Calculations on HfWO4 [P4/mmm] (+3% biaxial strain in the (110) plane) with DFT-PBE yield a DOS within ~0.2 eV of E$_F$ of 0.923 states/eV per atom, an E(ε) − E(0) of 32.56 meV/atom and a mean in-plane stress σ$_∥$ (positive = tensile) of 15.40 GPa. With PET-OMat-S (machine-learned potential), we obtain for Pt$_4$AgZnIn$_2$ [#123] (remark: without LO-TO splitting) a maximum zone-center phonon frequency (no LO-TO splitting) of 185 1/cm. Calculations on AuCuFe$_2$As$_2$ [#115] with DFT-PBE yield a volume per atom of 15.2 Å³/atom. Calculations on NbCoCu [#74] with r²SCAN+rVV10 yield a net spin moment of 0.74 μB/atom. Calculations on ZnGaAlO$_4$ [#74] with MACE-MPA-0+D3(BJ) (machine-learned potential) yield a compression modulus of 187 GPa. Calculations on BaSrRu2O6 [Amm2] with DFT-PBE yield a maximum first-shell bond length around strontium of 2.638 Å. Experimentally, unstrained Al2O3 (R-3c) has a volume of 8.50 Å³/atom (diffraction). Calculations on Al$_2$O$_3$ [#160] (-1.5% uniaxial strain along [11-20]) with DFT-PBE yield a volume per atom of 9.3 Å³/atom. Calculations on ordered In$_{0.5}$Al$_{0.5}$V$_2$O$_4$ [#12] with PBE+U yield a ΔE$_f$ of -2.49 eV per atom. Calculations on wurtzite CdSe (+1.5% biaxial strain in the (0001) plane) with Stillinger-Weber (force field) (remark: without LO-TO splitting) yield a maximum zone-center phonon frequency (no LO-TO splitting) of 255 1/cm. With hybrid DFT (HSE06), we obtain for ordered Sn$_{0.25}$Ge$_{0.25}$Si$_{0.5}$O$_2$ [#71] (on the lattice of TiGeSi2O8) a calculated bandgap of 5.15 eV. Calculations on TaS [P63/mmc] with DFT (r2SCAN) yield a volume per atom of 15.3 Å³/atom. Calculations on ZrTa$_4$W$_3$C$_8$ [#160] (-2.4% biaxial strain in the (0001) plane, other dimensions held) with DFT-PBEsol (remark: doubtful) yield an E(ε) − E(0) of 32.16 meV/atom. With DFT (LDA), we obtain for Ag$_2$CoSnO$_4$ [#12] (spins alternating (110) planes) a largest on-site spin moment of 2.498 μB. With GW (G₀W₀@PBEsol), we obtain for NaYAsBr [R3m] (+1% biaxial strain in the (0001) plane) a calculated bandgap of 2.94 eV. Calculations on a sheet of ScCl3 with DFT-PBEsol yield a mean NN distance of 2.477 Å, a thickness d from the bottommost to the topmost atom of 2.837 Å, a unit-cell edge length a of 6.355 Å and an average Sc-site bond length (6 nearest neighbors) of 2.477 Å. Calculations on CaMnTe$_2$ [#12] with DFT (LDA) yield a net spin moment of 0.00 μB/atom. Calculations on ordered SnSe$_{0.5}$Te$_{0.5}$ [#123] (+2.25% biaxial strain in the (100) plane, other dimensions held) with DFT (LDA) yield an E(ε) − E(0) of 10.84 meV/atom and a mean in-plane stress σ$_∥$ (positive = tensile) of 2.627 GPa. With PBE0, we obtain for Ba2SnTiO6 [P4/mmm] (+1% biaxial strain in the (110) plane) a calculated minimum direct band gap of 4.188 eV. With DFT-PBE, we obtain for a sheet of TlI a wavenumber of the lowest-lying optical phonon at the Brillouin zone centre (negative if imaginary) of 18.45 1/cm. With DFT-PBEsol, we obtain for InGaAl2SbAs3 [Pm] (at 1 GPa) a volume per atom of 25.2 Å³/atom. With rVV10, we obtain for ordered SnW$_{0.5}$Mo$_{0.5}$S$_4$ [#25] a ΔE$_f$ of -0.43 eV per atom. Calculations on ordered Hf$_{0.5}$Zr$_{0.5}$TaSe$_4$ [#10] (+4.5% biaxial strain in the (001) plane, other dimensions held) with r²SCAN+D3(BJ) yield a DOS within ~0.4 eV of E$_F$ of 0.503 states/eV per atom, an E(ε) − E(0) of 43.81 meV/atom and a mean in-plane stress σ$_∥$ (positive = tensile) of 6.023 GPa. With HSE06@PBE, we obtain for ordered In$_{0.5}$Ga$_{0.5}$P$_{0.5}$As$_{0.5}$ [#160] (+0.5% biaxial strain in the (0001) plane) a calculated bandgap of 0.64 eV. With DFT-PBEsol, we obtain for TiWSn$_4$ [#43] (+4.5% biaxial strain in the (001) plane, other dimensions held) a DOS within ~0.4 eV of E$_F$ of 0.638 states/eV per atom, an E(ε) − E(0) of 60.33 meV/atom and a mean in-plane stress σ$_∥$ (positive = tensile) of 9.324 GPa.